According to DFT (r2SCAN), Ba5MgIr4O18 (P1, triclinic) has a maximum on-site magnetic moment of 0.96 μ_B, a magnetisation μ_0M of 0.00 T and an energy by which FM order is favored over the best competing order of -90 meV per magnetic atom.
At the DFT (r2SCAN) level, MnCo4Ge6 (P-3m1, trigonal) shows a maximum on-site magnetic moment of 3.95 μ_B, a magnetisation μ_0M of 0.00 T, a magnitude of the spin polarization at the Fermi level of 0.00 % and an energy by which FM order is favored over the best competing order of -29 meV per magnetic atom.
At the r²SCAN+rVV10 level, La3N2 (C2/m, monoclinic) (remark: the magnetic order is undecided) shows a maximum on-site magnetic moment of 0.08 μ_B, a magnetisation μ_0M of 0.14 T and a magnitude of the spin polarization at the Fermi level of 4 %.
According to DFT (r2SCAN), L12 NiPt3 (Pm-3m) has a maximum on-site magnetic moment of 1.09 μ_B, a magnetisation μ_0M of 0.00 T, a magnitude of the spin polarization at the Fermi level of 0.00 % and an energy by which FM order is favored over the best competing order of -23 meV per magnetic atom.
At the DFT (r2SCAN) level, MnCu48Sn15 (Fmm2, orthorhombic) (remark: the magnetic order is undecided) shows a maximum on-site magnetic moment of 4.10 μ_B, a magnetisation μ_0M of 0.06 T, a magnitude of the spin polarization at the Fermi level of 1 % and an energy by which FM order is favored over the best competing order of -1 meV per magnetic atom.
At the PBE0 level, Ca7LaF16 (Fm-3m) (remark: the magnetic order is undecided) shows a maximum on-site magnetic moment of 0.19 μ_B, a magnetisation μ_0M of 0.00 T and an energy by which FM order is favored over the best competing order of -1 meV per magnetic atom.
At the DFT (r2SCAN) level, Y3Co8Sn4 (P63mc, hexagonal) (remark: the magnetic order is undecided) shows a maximum on-site magnetic moment of 1.98 μ_B, a magnetisation μ_0M of 0.00 T and a magnitude of the spin polarization at the Fermi level of 0.00 %. When Y3Co8Sn4 (P63mc) is measured, the saturation moment per atom is 0.1693 μB (polycrystal, 2 K, isothermal magnetisation).
According to r²SCAN+U, Mg2MoO4 (P4122, tetragonal) has a maximum on-site magnetic moment of 1.08 μ_B, a magnetisation μ_0M of 0.00 T and an energy by which FM order is favored over the best competing order of -44 meV per magnetic atom.
According to DFT (r2SCAN), Mn4Al3 (C2/m) has a maximum on-site magnetic moment of 3.49 μ_B, a magnetisation μ_0M of 0.00 T, a magnitude of the spin polarization at the Fermi level of 0.00 % and an energy by which FM order is favored over the best competing order of -88 meV per magnetic atom.
At the DFT (r2SCAN) level, FeGaAl (P4/nmm, tetragonal) shows a maximum on-site magnetic moment of 1.39 μ_B, a magnetisation μ_0M of 0.00 T, a magnitude of the spin polarization at the Fermi level of 0.00 % and an energy by which FM order is favored over the best competing order of -146 meV per magnetic atom.
At the DFT (r2SCAN) level, Sr7NiRu8F48 (P1, triclinic) (remark: the magnetic order is undecided) shows a maximum on-site magnetic moment of 1.72 μ_B, a magnetisation μ_0M of 0.19 T and an energy by which FM order is favored over the best competing order of 0.0 meV per magnetic atom.
According to DFT (r2SCAN), Co2PdPt3 (P4/mmm, tetragonal) has a maximum on-site magnetic moment of 2.24 μ_B, a magnetisation μ_0M of 0.79 T, a magnitude of the spin polarization at the Fermi level of 54 % and an energy by which FM order is favored over the best competing order of 13 meV per magnetic atom.
At the r²SCAN+rVV10 level, Bi24CrSb7Te48 (Cm) (remark: the magnetic order is undecided) shows a maximum on-site magnetic moment of 3.27 μ_B, a magnetisation μ_0M of 0.01 T and an energy by which FM order is favored over the best competing order of 0.0 meV per magnetic atom.
According to DFT (r2SCAN), CeScSi-type GdTiGe has a maximum on-site magnetic moment of 7.31 μ_B, a magnetisation μ_0M of 1.63 T, a magnitude of the spin polarization at the Fermi level of 40 % and an energy by which FM order is favored over the best competing order of 50 meV per magnetic atom. In the lab, it shows a saturation moment per atom of 2.333 μB (polycrystal, 10 K, saturation magnetisation).
According to hybrid DFT (HSE06), YMn2O5 (Pbam) has a maximum on-site magnetic moment of 3.25 μ_B, a magnetisation μ_0M of 0.00 T and an energy by which FM order is favored over the best competing order of -15 meV per magnetic atom. Experimentally, YMn2O5 (phase not stated) has an ordered moment of 3.25 μB (for Mn, 4.2 K, Mn3+ site, helical order, neutron diffraction).
At the DFT (r2SCAN) level, K2Ni2C12O12·2H2O (P21/c, monoclinic) (remark: the magnetic order is undecided) shows a maximum on-site magnetic moment of 1.67 μ_B, a magnetisation μ_0M of 0.13 T and an energy by which FM order is favored over the best competing order of 0.0 meV per magnetic atom.
At the r²SCAN+U level, CaFeAsO5 (P-1) shows a maximum on-site magnetic moment of 3.75 μ_B, a magnetisation μ_0M of 0.00 T and an energy by which FM order is favored over the best competing order of -19.7 meV per magnetic atom.
At the DFT (r2SCAN) level, CaCu3MnRu3O12 (R-3, rhombohedral) shows a maximum on-site magnetic moment of 2.39 μ_B, a magnetisation μ_0M of 0.35 T, a magnitude of the spin polarization at the Fermi level of 100 % and an energy by which FM order is favored over the best competing order of 24 meV per magnetic atom.
At the DFT (r2SCAN) level, Pr2ErSi2 (P4/mbm, tetragonal) (remark: 4f moments left out; the magnetic order is undecided) shows a maximum on-site magnetic moment of 0.05 μ_B, a magnetisation μ_0M of 0.03 T, a magnitude of the spin polarization at the Fermi level of 1 % and an energy by which FM order is favored over the best competing order of 0.0 meV per magnetic atom.
At the DFT (r2SCAN) level, Sc2S (P63/mmc, hexagonal) (remark: the magnetic order is undecided) shows a maximum on-site magnetic moment of 0.32 μ_B, a magnetisation μ_0M of 0.27 T, a magnitude of the spin polarization at the Fermi level of 54 % and an energy by which FM order is favored over the best competing order of 4 meV per magnetic atom.
At the r²SCAN+rVV10 level, Cs2TaNiS4 (C2/c, monoclinic) (remark: the magnetic order is undecided) shows a maximum on-site magnetic moment of 0.84 μ_B, a magnetisation μ_0M of 0.05 T and an energy by which FM order is favored over the best competing order of 0.0 meV per magnetic atom.
According to DFT (r2SCAN), CrAu7 (Fm-3m) has a maximum on-site magnetic moment of 3.93 μ_B, a magnetisation μ_0M of 0.38 T, a magnitude of the spin polarization at the Fermi level of 23 % and an energy by which FM order is favored over the best competing order of 48 meV per magnetic atom.
According to r²SCAN+U+rVV10, CaMnO3 (Pnma, orthorhombic) has a maximum on-site magnetic moment of 2.53 μ_B, a magnetisation μ_0M of 0.00 T and an energy by which FM order is favored over the best competing order of -22 meV per magnetic atom. In the lab, it shows an ordered moment of 2.6 μB (for Mn).
According to r²SCAN+rVV10, KMnAs (P4/nmm, tetragonal) has a maximum on-site magnetic moment of 4.06 μ_B, a magnetisation μ_0M of 0.00 T and an energy by which FM order is favored over the best competing order of -385.9 meV per magnetic atom. In experiments on KMnAs (P4/nmm), the ordered moment is 4.03 μB (for Mn, at 14 K, by neutron diffraction).